First-principles data

| compound | space group | system | method | remark | result | experimental value |
|---|---|---|---|---|---|---|
| CaCoAlO₄ | P2₁/m | - | r2SCAN meta-GGA | - | theoretical E_gap 1.95 eV | - |
| KErTe₂ | R3̄m | - | r²SCAN+rVV10 | 4f moments left out | magnetization M 0.00 μB per atom | - |
| WSI | F4̄3m | - | HSE06+D3 | - | theoretical E_gap 2.14 eV | - |
| BaLa₂Al₂Ge₂ | Imm2 | - | r2SCAN meta-GGA | - | V/N 28.0 Å^3/atom | - |
| Ba2ZnF6 | Cmce | - | GGA-PBEsol | - | magnetization M 0.00 μB per atom | - |
| Li₂CaO₂ | P3̄m1 | - | r2SCAN meta-GGA | - | theoretical density 2.75 g cm⁻³; formation energy with respect to competing phases 17 meV per atom; cohesive energy 4.64 eV per atom | - |
| GaSe with 10^17 cadmium dopant atoms per cubic centimetre, synthesized at 750 °C with the anion share set to 1 | - | - | HSE06 defect and phase energies in mass action | - | common logarithm of the solubility per cubic centimeter 16.74; thermodynamic supersaturation 0.0967 eV | - |
| Bi₂ZnTiO₆ | I4mm | - | r²SCAN+D4 | - | V/N 13.2 Å^3/atom | - |
| LiAuO₂ | I4₁22 | - | r²SCAN+rVV10 | - | V/N 11.6 Å^3/atom | - |
| Li7Cu5P4 | P-3m1 | - | a learned potential, on a structure that the potential relaxed and DFT didn't | - | volume after relaxation with a machine-learning interatomic potential instead of DFT 13.56 Å^3/atom; formation energy from a machine-learning potential on its own relaxed structure without DFT relaxation -0.481 eV per atom; MLP-predicted formation energy with respect to competing phases for a structure relaxed by the MLP only, without DFT 69 meV per atom | - |
| fourfold N beside Nb and Si in HfO2 at Δμ(O) = −3.35 eV | - | - | VASP (PBEsol, Makov-Payne) | Fermi level 2 eV below the conduction edge | E^f 0.909 eV | - |
| Y₃ScO₆ | R3̄ | - | r2SCAN meta-GGA | - | high-frequency dielectric constant ε_∞ (r2SCAN) 3.86 | - |
| LuPt | Cmcm | - | GGA-PBE | - | V/N 21.2 Å^3/atom | - |
| TlV6S8 | P-3 | no spin | r2SCAN meta-GGA | - | V/N 15.9 Å^3/atom | - |
| C15 LaRh₂ | Fd3̄m | - | r2SCAN meta-GGA | - | V/N 18.7 Å^3/atom | volume = 18.63 Å³/atom (diffraction) |
| Ba₂Ni₂Br | P6̄m2 | - | r2SCAN meta-GGA | - | ΔH_f -0.77 eV per atom | - |
| Pd₂ZrAl | P6₃/mmc | - | r2SCAN meta-GGA | - | theoretical density 8.11 g cm⁻³; formation energy with respect to competing phases 25 meV per atom; cohesive energy 5.20 eV per atom; total density of states (TDOS) at E_F 0.76 per eV per atom | - |
| BaRhPb | Pnma | - | GGA-PBE | - | magnetization M 0.00 μB per atom | - |
| 40 µm of 4H-GaN, doped to 2e15 cm⁻³ | - | - | Band-to-band tunnelling model with HSE06 gap and PBE momentum matrix elements | - | log10 of the tunneling current density at breakdown -17.9 A/cm² | - |
| Ba2AuAl | P21/m | (102) surface | r2SCAN meta-GGA | - | WF 2.71 eV | - |
| Ba₃Mo₄Ru₂P₆ | I4/mmm | - | GGA-PBE | - | V/N 20.8 Å^3/atom | - |
| Heusler ScNi₂In | - | neutral Ni monovacancy | r2SCAN meta-GGA | - | vacancy-induced change in total magnetic moment 0.00 μ_B | - |
| LiPd₂Bi | Fm3̄m | - | r2SCAN meta-GGA | - | ΔH_f -0.42 eV per atom | - |
| CaIrP | Pnma | - | r2SCAN meta-GGA | - | V/N 17.1 Å^3/atom | - |
| oxygen-bridged dimer HO–Si(O)(O)–O–Si–Cl on a surface strained by +1% | - | - | GGA-PBE | - | combined strain and steric hindrance energy 0.18 eV per dimer; ionisation energy I 5.12 eV | - |
| NiRhIr2 | I-4m2 | - | r2SCAN meta-GGA | - | ΔH_f -0.01 eV per atom | - |
| 10 um 3C-C with 2E15/cm3 doping | - | - | PBE electron-phonon scattering with PBE bands corrected to HSE06, in an energy-diffusion equation | - | electron drift velocity v_n at electrical breakdown 1.79 10⁷ cm/s | - |
| CaNiSi | Pnma | (101) surface, no spin | r2SCAN meta-GGA | - | WF 2.36 eV | - |
| LiIrSe₂ | P3̄m1 | - | HSE06 hybrid DFT | - | theoretical E_gap 1.68 eV | - |
| GeVSe | P4/nmm | - | r2SCAN meta-GGA | - | ΔH_f -0.40 eV per atom | - |
| ErZrOs2 | P4/mmm | - | GGA-PBEsol | - | ΔH_f -0.34 eV per atom | - |
| K₈(O₂)(PO₄)₂ | C2/m | - | r2SCAN meta-GGA | - | ΔH_f -2.12 eV per atom | - |